DFT results

Task: estimate the rVV10 result for B4N3As (C2/m) (on the lattice of B4N3P).
Answer: density of states within about 0.4 eV of the Fermi level 0.148 states/eV per atom

Task: estimate the LDA result for GaGeSbTe4 (I-4m2).
Answer: volume 28 Å³ per atom

Task: estimate the PBE result for intermetallic In2Bi (P6/mmm).
Answer: volume 30 Å³ per atom

Q: What does r²SCAN give for CdGa2O4 (I-4) (remark: without LO-TO splitting)?
A: The highest zone-center phonon frequency is 744 cm⁻¹.

Q: What does PBEsol+U give for Pb2SSe (P3m1)?
A: The volume is 33 Å³ per atom.

Q: What does PBE give for rhombohedral elemental antimony?
A: The volume is 32 Å³ per atom.
In the lab, it shows a volume of 30.20 Å³/atom (diffraction).

Q: What does Stillinger-Weber (force field) give for Cd4Se2STe (Pmm2) (uniaxially strained by -1.5% along [100])?
A: The energy relative to the unstrained cell is 1.456 meV/atom and the uniaxial stress, positive in tension is -1.094 GPa.

Q: What does PBEsol give for ordered Cd0.5Zn0.5Te (P-4m2) (biaxially strained by +2.4% in the (110) plane, cell otherwise fixed) (remark: without LO-TO splitting)?
A: The highest zone-center phonon frequency is 161 cm⁻¹.

Task: estimate the HSE06 result for the magnesium mercury zinc sulfide MgHgZnS3 (P3m1) (biaxially strained by -2.4% in the (0001) plane, cell otherwise fixed).
Answer: calculated smallest direct gap 2.073 eV

Task: estimate the PBE result for the magnesium zinc aluminum oxide MgZnAl4O8 (F-43m).
Answer: volume 10 Å³ per atom

Q: What does GFN1-xTB (tight binding) give for ordered GaP0.5As0.5 (R3m) (ordered, space group R3m, 12% unlike pairs)?
A: The energy relative to the R3m order with 25% unlike pairs is -0.185 meV/atom.

Task: estimate the PBEsol result for intermetallic CoNi2Ru (P3m1).
Answer: volume 11 Å³ per atom

Task: estimate the PBEsol result for intermetallic Mn3Fe3Sn2 (P-6m2) ((0001)-plane biaxial strain: +1%).
Answer: density of states within about 0.2 eV of the Fermi level 0.771 states/eV per atom, spin polarisation near the Fermi level 27.31 %, largest spin moment on one atom 1.888 μB, energy relative to the unstrained cell 2.249 meV/atom and mean in-plane stress, positive in tension 2.807 GPa

Q: What does PBE give for Bi3AlO6 (R3)?
A: The density is 8.499 g/cm³, the mean distance to the nearest neighbour is 2.075 Å, the lattice constant a is 5.827 Å, the lattice constant c is 14.95 Å and the mean distance from the Bi site to its 6 nearest neighbours is 2.420 Å.

Q: What does r²SCAN give for the yttrium aluminum oxide YAl3O6 (C2/m) ((001)-plane biaxial strain: -1.2%)?
A: The longest distance from Y to its first shell of neighbours is 2.349 Å and the strain normal to the (001) plane is 0.833 %.

Q: What does r²SCAN give for intermetallic RuCoNi (C2/m) (uniaxially strained by +3% along [010]) (remark: doubtful: two programs disagree under PBEsol)?
A: The net magnetic moment is 1.1 μB per atom.